At the r²SCAN+rVV10 level, CsFrTe (space group P-62m) shows a net magnetization of 0.00 μB/atom.
At the DFT-r2SCAN level, Rb2MgBr4 (space group I4/mmm) shows a crystal density of 3.55 g/cm³, a signed distance to the hull of all other phases (positive above) of 7 meV atom⁻¹ and an energy of cohesion of 3.10 eV/atom.
According to DFT-r2SCAN, AgMgZnF7 (space group P1) has a crystal density of 3.58 g/cm³, a signed distance to the hull of all other phases (positive above) of 30 meV atom⁻¹ and an energy of cohesion of 3.59 eV/atom.
According to DFT-r2SCAN, U3N4S (space group R-3m) has a crystal density of 10.97 g/cm³, a signed distance to the hull of all other phases (positive above) of -7 meV atom⁻¹, an energy of cohesion of 6.59 eV/atom and a D(E_F) of 0.55 per eV per atom.
According to r²SCAN+rVV10, Pb8NaCs3O18 (space group P2/m) has a formation energy per atom of -1.17 eV/atom.
At the DFT-PBE level, Te-I shows a volume of 35.1 Å3/atom. In the lab, it shows a volume of 33.77 Å³/atom (diffraction).
According to DFT-PBE, Cr2O5B (space group C2/c) has a formation energy per atom of -2.06 eV/atom.
According to r²SCAN+D4, TaAsF8 (space group P1) has a net magnetization of 0.00 μB/atom.
According to r²SCAN+U (U by linear response), V3Mg2Li2F12 (space group P-31m) (element: V) has a band-gap energy from the r²SCAN meta-GGA corrected only by its own linear-response Hubbard U of 4.72 eV.
At the r²SCAN+U+rVV10 level, MnBiO3 (space group Cc) shows a crystal density of 8.47 g/cm³, a signed distance to the hull of all other phases (positive above) of 8 meV atom⁻¹ and a D(E_F) of 0.08 per eV per atom. In the lab, MnBiO3 (perovskite) shows a density of 8.43 g/cm³ (from unit-cell volume).
According to r²SCAN+D4, harmonic, PSF3 (space group Pnma) has a minimum optical phonon frequency at q = 0 (r2SCAN, imaginary given as negative) of 5 cm^-1, a highest Γ-point phonon frequency without LO-TO splitting (r2SCAN) of 1011 cm^-1, an ω_min at cell-doubling q-points (r2SCAN, negative if imaginary) of 5 cm^-1, a r2SCAN imaginary soft-mode frequency (most negative value, 0 if none) of 0 cm^-1, a maximum phonon wavenumber at the r2SCAN level of 1020 cm^-1 and an average phonon frequency (r2SCAN) of 374 cm^-1.
According to r²SCAN+rVV10, LiAl(BH4)4 (space group I-4) has a net magnetization of 0.00 μB/atom.
According to DFT-HSE06, RbK2O3N (space group I4cm) has a calculated band-gap energy of 1.17 eV.
At the the learned potential PET-MAD, at its own relaxed structure and not DFT's level, ZrLaKS4 (space group Pmma) shows a MLIP-relaxed volume of 30.17 Å3/atom, a MLIP formation energy of the MLIP-relaxed structure of -2.021 eV/atom and an energy above the convex hull after relaxation with a machine-learned potential alone of 36 meV atom⁻¹.
According to DFT-PBE, Al2Ba3Si2 (space group Immm) has a crystal density of 3.93 g/cm³, a signed distance to the hull of all other phases (positive above) of -14 meV atom⁻¹, an energy of cohesion of 3.47 eV/atom and a D(E_F) of 0.49 per eV per atom.
According to diffusion Monte Carlo on cohesion (with LDA's fixed nodes, against r²SCAN+rVV10), Zr2N2S (space group P-3m1) has a ΔE_coh (DMC − DFT) of 0.02 eV/atom.